Relaxed structures from a DFT study of Ir on C's site in C (Fd-3m)

They can include metastable forms, forms that only their symmetry keeps from distorting, and reference structures, such as a clean host or a free molecule. Many lattices were held, and may come from another functional.

A supercell with the defect (63 C and 1 Ir atoms, charge -1), relaxed in r2SCAN:
64
Lattice="0 0 7.1222 0 -7.1222 0 7.1222 0 0" pbc="T T T"
C 4.002 -6.674 0.442
C 2.246 -4.858 0.42
C 0.444 -3.11 0.442
C 4.022 -3.131 0.444
C 5.75 -1.355 0.42
C 5.752 -4.86 0.453
C 2.29 -1.398 0.455
Ir 0.59 -6.82 0.588
C 3.119 -5.785 1.336
C 1.332 -3.999 1.33
C 4.881 -3.989 1.329
C 3.161 -2.27 1.325
C 6.677 -2.227 1.336
C 4.891 -0.44 1.33
C 6.537 -5.645 1.42
C 1.645 -0.753 1.643
C 5.75 -6.652 2.245
C 0.421 -4.858 2.245
C 4.003 -4.894 2.223
C 2.229 -3.13 2.227
C 5.785 -3.111 2.223
C 4.022 -1.337 2.227
C 2.29 -6.687 2.289
C 0.457 -1.398 2.289
C 1.337 -5.785 3.118
C 4.878 -5.787 3.134
C 3.114 -4.011 3.112
C 6.679 -3.986 3.134
C 4.902 -2.222 3.112
C 6.677 -0.446 3.118
C 1.327 -2.27 3.16
C 3.161 -0.435 3.16
C 0.444 -6.674 4
C 4.022 -6.676 4.021
C 2.225 -4.894 4.002
C 5.784 -4.892 4.005
C 0.445 -3.13 4.021
C 4.005 -3.113 4.003
C 2.229 -1.337 4.021
C 5.785 -1.333 4.002
C 3.135 -5.787 4.877
C 6.675 -5.783 4.887
C 1.331 -3.989 4.879
C 4.897 -4.005 4.895
C 3.114 -2.222 4.901
C 6.679 -2.244 4.877
C 1.332 -0.44 4.889
C 4.881 -0.439 4.879
C 2.246 -6.652 5.749
C 0.421 -1.355 5.749
C 5.752 -6.685 5.751
C 0.455 -4.86 5.751
C 4.007 -4.892 5.783
C 2.225 -3.111 5.784
C 5.784 -3.115 5.783
C 4.003 -1.333 5.784
C 1.421 -5.645 6.535
C 6.537 -0.529 6.535
C 4.888 -5.783 6.674
C 3.135 -3.986 6.678
C 6.675 -3.996 6.674
C 1.337 -2.227 6.675
C 4.878 -2.244 6.678
C 3.119 -0.446 6.675

A supercell with the defect (215 C and 1 Ir atoms, charge -1), relaxed in r2SCAN:
216
Lattice="0 0 10.6834 0 -10.6834 0 10.6834 0 0" pbc="T T T"
C 4.01 -10.242 0.446
C 7.559 -10.234 0.442
C 5.785 -8.455 0.445
C 2.252 -8.416 0.422
C 0.441 -6.668 0.442
C 4.02 -6.665 0.443
C 7.547 -6.657 0.447
C 2.229 -4.899 0.445
C 5.793 -4.903 0.447
C 9.346 -4.894 0.445
C 4.047 -3.157 0.449
C 0.449 -3.12 0.446
C 7.555 -3.129 0.443
C 9.306 -1.361 0.422
C 5.789 -1.339 0.445
C 9.294 -8.404 0.452
C 2.304 -1.414 0.461
Ir 0.577 -10.37 0.605
C 3.127 -9.349 1.339
C 6.672 -9.344 1.336
C 1.33 -7.553 1.332
C 4.9 -7.563 1.337
C 8.417 -7.527 1.331
C 3.121 -5.787 1.336
C 6.671 -5.781 1.335
C 10.235 -5.782 1.336
C 1.34 -4.015 1.338
C 4.917 -4.026 1.334
C 8.454 -4.01 1.337
C 3.182 -2.292 1.33
C 6.677 -2.23 1.336
C 10.239 -2.237 1.339
C 4.905 -0.449 1.338
C 8.443 -0.439 1.332
C 10.077 -9.187 1.419
C 1.656 -0.765 1.629
C 5.789 -10.238 2.228
C 9.301 -10.209 2.25
C 4.012 -8.457 2.225
C 0.416 -8.411 2.25
C 7.552 -8.447 2.229
C 2.225 -6.675 2.225
C 5.786 -6.675 2.227
C 9.337 -6.662 2.229
C 0.445 -4.898 2.228
C 4.014 -4.905 2.229
C 7.565 -4.896 2.227
C 2.24 -3.144 2.235
C 5.795 -3.123 2.229
C 9.347 -3.122 2.225
C 4.034 -1.35 2.235
C 7.566 -1.335 2.225
C 2.3 -10.255 2.293
C 0.462 -1.41 2.293
C 1.337 -9.349 3.122
C 4.904 -9.348 3.124
C 8.426 -9.343 3.142
C 3.115 -7.569 3.115
C 6.671 -7.563 3.119
C 10.233 -7.536 3.142
C 1.336 -5.786 3.121
C 4.898 -5.79 3.118
C 8.453 -5.781 3.119
C 3.123 -4.02 3.122
C 6.681 -4.007 3.118
C 10.239 -4.013 3.124
C 4.91 -2.233 3.122
C 8.459 -2.225 3.115
C 6.676 -0.446 3.121
C 10.239 -0.447 3.122
C 1.335 -2.282 3.171
C 3.173 -0.444 3.171
C 0.447 -10.24 4.007
C 4.041 -10.242 4.04
C 7.554 -10.235 4.02
C 2.225 -8.457 4.009
C 5.787 -8.455 4.009
C 9.341 -8.45 4.015
C 0.442 -6.664 4.02
C 4.007 -6.68 4.007
C 7.565 -6.675 4.007
C 2.23 -4.904 4.013
C 5.788 -4.898 4.007
C 9.346 -4.897 4.009
C 0.449 -3.151 4.04
C 4.011 -3.121 4.01
C 7.57 -3.117 4.007
C 2.238 -1.347 4.03
C 5.794 -1.339 4.013
C 9.348 -1.335 4.009
C 3.123 -9.349 4.903
C 6.672 -9.348 4.904
C 10.237 -9.346 4.896
C 1.336 -7.564 4.899
C 4.896 -7.568 4.897
C 8.453 -7.563 4.901
C 3.118 -5.79 4.898
C 6.677 -5.786 4.898
C 10.238 -5.782 4.904
C 1.336 -4.024 4.914
C 4.899 -4.009 4.899
C 8.458 -4.006 4.897
C 3.123 -2.232 4.908
C 6.681 -2.228 4.898
C 10.239 -2.232 4.903
C 1.339 -0.449 4.903
C 4.914 -0.446 4.914
C 8.454 -0.446 4.899
C 2.228 -10.239 5.788
C 5.792 -10.24 5.792
C 9.346 -10.238 5.785
C 0.445 -8.456 5.785
C 4.009 -8.456 5.787
C 7.565 -8.455 5.787
C 2.228 -6.676 5.786
C 5.787 -6.677 5.787
C 9.345 -6.674 5.787
C 0.446 -4.902 5.792
C 4.008 -4.898 5.788
C 7.567 -4.896 5.787
C 2.229 -3.122 5.794
C 5.789 -3.118 5.788
C 9.346 -3.118 5.787
C 0.445 -1.338 5.788
C 4.013 -1.339 5.794
C 7.566 -1.337 5.786
C 1.336 -9.345 6.673
C 4.902 -9.348 6.673
C 8.453 -9.346 6.672
C 3.119 -7.564 6.673
C 6.676 -7.566 6.677
C 10.236 -7.563 6.672
C 1.335 -5.782 6.672
C 4.897 -5.787 6.677
C 8.456 -5.786 6.677
C 3.118 -4.008 6.68
C 6.677 -4.007 6.677
C 10.239 -4.012 6.673
C 1.336 -2.23 6.677
C 4.898 -2.228 6.68
C 8.455 -2.228 6.673
C 3.12 -0.446 6.677
C 6.672 -0.445 6.672
C 10.235 -0.446 6.673
C 0.442 -10.235 7.561
C 4.019 -10.236 7.555
C 7.551 -10.24 7.551
C 5.786 -8.456 7.564
C 9.345 -8.455 7.561
C 2.229 -8.45 7.555
C 0.447 -6.661 7.551
C 4.007 -6.676 7.565
C 7.566 -6.676 7.566
C 2.228 -4.897 7.565
C 5.787 -4.897 7.567
C 9.346 -4.896 7.564
C 0.443 -3.129 7.555
C 4.008 -3.117 7.569
C 7.566 -3.117 7.565
C 2.225 -1.335 7.567
C 5.787 -1.338 7.565
C 9.34 -1.339 7.555
C 3.14 -9.346 8.431
C 10.233 -9.343 8.446
C 1.332 -7.534 8.425
C 10.236 -2.249 8.431
C 1.331 -0.44 8.448
C 8.424 -0.441 8.425
C 6.671 -9.346 8.453
C 4.9 -7.564 8.454
C 8.455 -7.565 8.456
C 3.119 -5.783 8.454
C 6.677 -5.786 8.457
C 10.236 -5.781 8.453
C 1.337 -4.01 8.453
C 4.897 -4.007 8.458
C 8.454 -4.009 8.454
C 3.117 -2.226 8.46
C 6.673 -2.229 8.454
C 4.9 -0.447 8.453
C 2.25 -10.215 9.311
C 5.785 -10.238 9.345
C 9.303 -10.245 9.306
C 4.015 -8.452 9.342
C 7.559 -8.455 9.345
C 0.451 -8.413 9.306
C 2.23 -6.665 9.339
C 5.787 -6.675 9.345
C 9.345 -6.669 9.345
C 0.445 -4.895 9.345
C 4.01 -4.898 9.345
C 7.565 -4.896 9.345
C 2.227 -3.123 9.347
C 5.789 -3.12 9.345
C 9.343 -3.125 9.342
C 0.422 -1.36 9.311
C 4.013 -1.337 9.347
C 7.555 -1.339 9.339
C 1.42 -9.206 10.101
C 10.097 -0.53 10.101
C 4.897 -9.347 10.237
C 8.441 -9.341 10.234
C 6.671 -7.562 10.237
C 10.231 -7.551 10.234
C 3.141 -7.539 10.235
C 1.336 -5.782 10.235
C 4.904 -5.783 10.238
C 8.452 -5.78 10.237
C 3.125 -4.015 10.238
C 6.673 -4.013 10.238
C 10.238 -4.006 10.237
C 8.429 -2.251 10.235
C 1.343 -2.237 10.239
C 4.906 -2.235 10.238
C 3.127 -0.452 10.239
C 6.673 -0.446 10.235

A supercell with the defect (63 C and 1 Ir atoms, charge -1), relaxed in HSE06 with r2SCAN's correction to the forces for the k-mesh:
64
Lattice="0 0 7.0868 0 -7.0868 0 7.0868 0 0" pbc="T T T"
C 3.983 -6.644 0.441
C 2.236 -4.838 0.42
C 5.725 -4.839 0.45
C 0.443 -3.097 0.441
C 4.005 -3.119 0.443
C 5.724 -1.35 0.42
C 2.283 -1.397 0.45
Ir 0.599 -6.8 0.598
C 3.103 -5.757 1.332
C 1.324 -3.981 1.326
C 4.858 -3.972 1.326
C 3.147 -2.261 1.321
C 6.642 -2.217 1.332
C 4.867 -0.439 1.326
C 6.505 -5.619 1.414
C 1.65 -0.764 1.652
C 5.724 -6.622 2.234
C 3.986 -4.872 2.214
C 0.421 -4.838 2.234
C 2.219 -3.118 2.217
C 5.758 -3.1 2.214
C 4.003 -1.333 2.217
C 2.283 -6.653 2.282
C 0.452 -1.397 2.282
C 1.33 -5.757 3.105
C 4.854 -5.76 3.121
C 3.098 -3.992 3.1
C 6.646 -3.968 3.121
C 1.319 -2.261 3.148
C 4.878 -2.212 3.1
C 3.147 -0.434 3.148
C 6.642 -0.444 3.105
C 0.443 -6.644 3.981
C 4.005 -6.645 4.003
C 2.215 -4.872 3.984
C 5.757 -4.871 3.986
C 0.444 -3.119 4.003
C 3.986 -3.101 3.985
C 2.219 -1.333 4.002
C 5.758 -1.33 3.984
C 3.119 -5.76 4.856
C 6.641 -5.755 4.866
C 1.324 -3.972 4.859
C 4.872 -3.986 4.873
C 3.098 -2.212 4.879
C 6.646 -2.234 4.856
C 1.324 -0.439 4.868
C 4.858 -0.439 4.859
C 5.725 -6.652 5.723
C 2.236 -6.622 5.722
C 0.451 -4.839 5.723
C 0.421 -1.35 5.722
C 3.988 -4.871 5.755
C 2.215 -3.1 5.756
C 5.757 -3.102 5.755
C 3.986 -1.33 5.756
C 1.413 -5.619 6.506
C 6.505 -0.527 6.506
C 4.864 -5.755 6.643
C 3.119 -3.968 6.647
C 6.641 -3.978 6.643
C 1.33 -2.217 6.644
C 4.854 -2.234 6.647
C 3.103 -0.444 6.644

A supercell with the defect (63 C and 1 Ir atoms, charge -1), relaxed in PBEsol with r2SCAN's correction to the forces for the k-mesh:
64
Lattice="0 0 7.1099 0 -7.1099 0 7.1099 0 0" pbc="T T T"
C 3.996 -6.665 0.443
C 2.243 -4.854 0.422
C 0.444 -3.107 0.443
C 4.018 -3.129 0.445
C 5.743 -1.355 0.422
C 5.745 -4.857 0.452
C 2.289 -1.401 0.452
Ir 0.598 -6.819 0.593
C 3.113 -5.776 1.336
C 1.329 -3.994 1.331
C 4.874 -3.985 1.331
C 3.156 -2.267 1.328
C 6.664 -2.224 1.336
C 4.883 -0.44 1.331
C 6.526 -5.637 1.424
C 1.647 -0.758 1.653
C 5.743 -6.646 2.242
C 0.424 -4.854 2.242
C 3.999 -4.888 2.221
C 2.226 -3.128 2.225
C 5.777 -3.11 2.221
C 4.017 -1.337 2.225
C 2.289 -6.673 2.288
C 0.452 -1.4 2.288
C 1.335 -5.775 3.116
C 4.87 -5.779 3.132
C 3.109 -4.005 3.11
C 6.667 -3.981 3.132
C 4.893 -2.22 3.11
C 6.664 -0.446 3.116
C 1.325 -2.267 3.158
C 3.156 -0.436 3.158
C 0.444 -6.666 3.994
C 4.018 -6.667 4.016
C 2.223 -4.888 3.997
C 5.776 -4.887 3.999
C 0.445 -3.129 4.016
C 4 -3.111 3.998
C 2.226 -1.338 4.014
C 5.777 -1.334 3.997
C 3.13 -5.778 4.871
C 6.663 -5.775 4.881
C 1.33 -3.984 4.875
C 4.888 -3.999 4.889
C 3.109 -2.22 4.895
C 6.667 -2.241 4.871
C 1.329 -0.44 4.884
C 4.873 -0.441 4.875
C 5.744 -6.674 5.742
C 2.244 -6.645 5.741
C 0.453 -4.855 5.742
C 0.424 -1.355 5.741
C 4.002 -4.887 5.774
C 2.223 -3.11 5.775
C 5.776 -3.113 5.774
C 3.998 -1.334 5.775
C 1.422 -5.635 6.524
C 6.523 -0.533 6.524
C 4.88 -5.775 6.665
C 3.13 -3.981 6.669
C 6.664 -3.991 6.665
C 1.335 -2.224 6.667
C 4.87 -2.241 6.669
C 3.113 -0.446 6.667
